[PET-OMAD-S (machine-learned potential)] Pb3SeTe2 (space group P-3m1): average volume per atom = 31.7 Å^3/atom
[GGA-PBEsol] Al4As3In3P4 (space group R3m), pressurized to 2 GPa: average volume per atom = 22.9 Å^3/atom
[DFT-LDA] I6Pb2V (space group C2/m): average volume per atom = 36.6 Å^3/atom
[HSE] Ag3PS4 (space group P-43m): average volume per atom = 22.2 Å^3/atom [experiment: Ag3PS4 (Pmn21): volume 21.32 Å³/atom (diffraction)]